LAK predicts that potassium hexafluorophosphate [R3̄, No. 148] has a volume of 12 Å³/atom. Experiment gives KPF6 (Pa-3) a volume of 14.32 Å³/atom (diffraction).